First-principles data

Experiment gives Ta3S2 (Aem2) a volume of 18.05 Å³/atom (diffraction). Ta3S2 [I4/mmm, no. 139] was studied in r2SCAN+D3(BJ), where its average volume per atom equals 17.0 Å^3/atom.
Within HSE06, ScCu4Au [F-43m, no. 216] is found to have a theoretical band gap of 0.00 eV.
Measurements on PdSn2 (I41/acd) find a formation enthalpy of -150 kJ/mol (at 300 K, by direct drop calorimetry). Within LDA, PdSn2 [Pnnm] is found to have a heat of formation of -0.36 eV/atom.
Within r2SCAN+D3(BJ), TeS2 [R-3m, no. 166] (-3% biaxial strain in the (0001) plane, other dimensions held) (remark: without LO-TO splitting) is found to have a highest-frequency Γ mode without LO–TO splitting of 323 cm-1.
Fe8Ga [I4/mmm, no. 139] was studied in PBEsol, where its average volume per atom equals 11.1 Å^3/atom.
Within PBEsol, Ta7Pt [I4/mmm] (-1.5% uniaxial strain along [100]) is found to have a lowest zone-center optical phonon frequency (negative if imaginary) of 103.3 cm-1.
Ga2Se2Te [Immm, no. 71] was studied in LDA, where its heat of formation equals -0.27 eV/atom.
Rb2TiF4Cl2 [C2/m, no. 12] was studied in LDA (remark: doubtful), where its harmonic mean of the directional hole effective masses equals 2.362 mₑ.
Within PBEsol, La2CN2O2 [P-3m1, no. 164] is found to have a K_0 of 107 GPa.
InSiS3 [P-31m, no. 162] was studied in r2SCAN+D3(BJ), where its average volume per atom equals 21.8 Å^3/atom.
YScCu6 [P4/mmm, no. 123] was studied in HSE06, where its heat of formation equals -0.11 eV/atom.
As measured, CF4 (C2/c) at ambient pressure has a volume of 13.32 Å³/atom (diffraction). alpha-CF4 [C2/c] (at 2 GPa) was studied in LDA (remark: doubtful: the pseudopotential, basis or grid may have caused an error), where its average volume per atom equals 9.9 Å^3/atom.
BSeCl [Amm2, no. 38] (-1% uniaxial strain along [010]) was studied in PET-OMAD-S+D3(BJ) (machine-learned potential) (remark: doubtful: it relaxed to a cell whose proportions differ from the given one's by over 8%; without LO-TO splitting), where its highest-frequency Γ mode without LO–TO splitting equals 992 cm-1.
Within r²SCAN, CrC [Fm-3m, no. 225] (-0.8% biaxial strain in the (110) plane) is found to have an average volume per atom of 8.8 Å^3/atom.
CsIO3 [Pmn2_1, no. 31] was studied in PBEsol (remark: doubtful), where its average nearest-neighbor distance ⟨d_NN⟩ equals 2.097 Å.
When AgAlS2 (P3m1) is measured, the volume is 18.14 Å³/atom (diffraction). AgAlS2 [P4_2/m, no. 84] was studied in PBEsol+D3(BJ) (remark: doubtful: it relaxed to a cell whose proportions differ from the given one's by over 8%), where its average volume per atom equals 22.9 Å^3/atom.
HfRu3B [Pm-3m, no. 221] was studied in mBEEF, where its N(E) within ~0.2 eV of E_F equals 0.382 states/eV per atom.
In the lab, HfS2 (P-3m1) shows a band gap of 2.0 eV (indirect). 1T-HfS2 [P-3m1] was studied in PBE0, where its theoretical band gap equals 2.73 eV.
Within PET-OMat-S (machine-learned potential), LaTi2AlC [P4/mmm, no. 123] is found to have a K_0 of 96 GPa.
Within r²SCAN, TiSi2-type RuAl2 (-0.5% biaxial strain in the (100) plane) is found to have an average volume per atom of 13.6 Å^3/atom.
CaB2HfO6 [R-3c] (-3.6% biaxial strain in the (0001) plane) was studied in SevenNet-0 (machine-learned potential), where its average volume per atom equals 11.2 Å^3/atom.
Within r2SCAN+D4, CsGaNH [P3m1, no. 156] is found to have a heat of formation of -0.17 eV/atom.
Within HSE06, MoCu4Al3 [P4/mmm, no. 123] is found to have a heat of formation of -0.06 eV/atom.
Pt3Ni2Au [P4/mmm, no. 123] (at 5 GPa) was studied in PBEsol+SOC, where its magnetic moment per atom equals 0.29 μB per atom.
BaCaAg4S4 [C2/m, no. 12] was studied in r²SCAN (remark: without LO-TO splitting), where its highest-frequency Γ mode without LO–TO splitting equals 275 cm-1.
Within LDA, YScInN3 [P3m1] (remark: doubtful: it includes the strain energy of another functional's geometry) is found to have a heat of formation of -1.43 eV/atom.
In2BiSbS2 [Cm, no. 8] (-2% uniaxial strain along [010]) was studied in r2SCAN+D3(BJ), where its average volume per atom equals 29.6 Å^3/atom.
Li2RhSb [F-43m] was studied in SevenNet-0 (machine-learned potential), where its K_0 equals 87 GPa.
Within HSE06, SrLa2HfO6 [R-3, no. 148] is found to have a theoretical direct gap E_g,dir of 5.742 eV.
CdHgZn4Se2Te4 [P2, no. 3] was studied in r²SCAN (remark: doubtful: the cell and its end members may not have kept one structure), where its energy relative to the composition-weighted average of CdZn2SeTe2 and HgZn2SeTe2 in their P2 forms equals 0.096 meV per atom.
Within PBEsol, Rb2TeCl4I2 [I4/m] is found to have an average volume per atom of 35.1 Å^3/atom.
Within r²SCAN, SrZrPd2 [P4/mmm, no. 123] is found to have a cell parameter a of 3.451 Å, a unit-cell parameter c of 7.420 Å, a density of 7.359 g/cm³ and an average nearest-neighbor distance ⟨d_NN⟩ of 2.955 Å.